Simulation summary

formula; symmetry; system; method; remark; result; observed
PTa4Te4; Pbam; -; r2SCAN+rVV10; -; magnetic moment 0.00 μB per atom; -
Cu2ZnHfTe4; P-42m; -; DFT-HSE06; -; calculated least direct gap 2.38 eV; -
B2C2LiSc; Imm2; -; DFT-r2SCAN; -; magnetic moment 0.00 μB per atom; -
Bi3Br2LiO4; Amm2; -; DFT-r2SCAN; -; "electronic permittivity 5.18; lowest optical vibration at Γ 62 cm⁻¹; highest vibration at Γ, with the longitudinal shift 575 cm⁻¹; mean frequency of the polar vibrations 81 cm⁻¹"; -
AgKNaPS4; I-4; gap: HSE06, wavelength: 1064, thickness: 500; r2SCAN with independent particles and HSE06's gap, where absorption reaches 1 per μm; by direct transitions alone, 0.47 eV above the indirect gap; photon energy at which absorption reaches 1 per μm 3.67 eV; -
Li2P2V; P-4m2; -; DFT-r2SCAN; the magnetic order is undecided; magnetic moment 0.20 μB per atom; -
Ca7MgTi8O24; R3; -; DFT-HSE06; -; calculated band gap 4.49 eV; -
Bi2HgSnF5; P-1; no spin; DFT-r2SCAN; -; formation energy -1.87 eV per atom; -
CNb; R-3m; -; DFT-r2SCAN; -; volume 11.2 Å³ per atom; CNb (Fm-3m): volume = 11.16 Å³/atom (diffraction)
Cl2Cs2F2Pb; I4/mmm; -; a symmetry test for piezoelectricity; -; "size of the longitudinal piezoelectric coefficient d along c 0.0 pC/N; largest coupling of a longitudinal thickness vibration 0.0 %; largest longitudinal piezoelectric strain coefficient 0.0 pC/N; largest longitudinal piezoelectric stress coefficient 0.00 C/m²; largest longitudinal piezoelectric voltage coefficient 0 mV m/N; hydrostatic piezoelectric coefficient 0.0 pC/N"; -
AlNaTe2; I-42d; -; r2SCAN+rVV10; -; magnetic moment 0.00 μB per atom; -
AsCdNa; Pnma; -; HSE06+D3; -; "calculated least direct gap 0.42 eV; density 5.49 g/cm³"; -
RhSe3; C2/m; -; r2SCAN+D4; -; "density 6.53 g/cm³; states at Fermi level 0.475 per eV per atom"; -
LiNiZn2; Fm-3m; -; DFT-r2SCAN; -; magnetic moment 0.00 μB per atom; -
Al2Ge4Pd3; I4/mcm; -; DFT-r2SCAN; -; "density 7.49 g/cm³; energy above competing phases 277 meV/atom; cohesive energy 4.12 eV/atom; states at Fermi level 0.32 per eV per atom"; -
HgBrF; Pmmn; -; r2SCAN+D4; -; formation energy -1.08 eV per atom; -
marcasite-type OsTe2; -; -; DFT-r2SCAN; -; formation energy -0.15 eV per atom; -
MgGa2GeO6; R3; -; DFT-HSE06; -; volume 9.6 Å³ per atom; -
Sb5Sn4Te3; Cm; spin-paired calculation; r2SCAN+rVV10; -; volume 31.4 Å³ per atom; -
P2S2BrCl; Pm; -; r2SCAN+D4; -; magnetic moment 0.00 μB per atom; -
GdH3Os; Pm-3m; element: H; a learned potential, harmonic, on a structure that the potential relaxed and DFT didn't; -; "lowest optical phonon at Γ (negative if imaginary) by a learned potential 98 cm⁻¹; highest phonon at Γ without the LO shift by a learned potential 1257 cm⁻¹; lowest phonon among the waves that double the cell (negative if imaginary) by a learned potential -27 cm⁻¹; most imaginary phonon (negative, or 0 if there is none) by a learned potential -27 cm⁻¹; top of the phonon spectrum by a learned potential 1505 cm⁻¹"; -
Cd2InSr; P4/mmm; -; DFT-PBEsol; -; formation energy -0.22 eV per atom; -
Cl2F4PtRb2; I4/mmm; -; r2SCAN+rVV10; -; "density 4.83 g/cm³; energy above competing phases 31 meV/atom; cohesive energy 3.66 eV/atom"; -
B2HfOZr; R3m; -; phonons alone in PBEsol, at 300 K; -; mean free path of electrons at 300 K 14.6 nm; -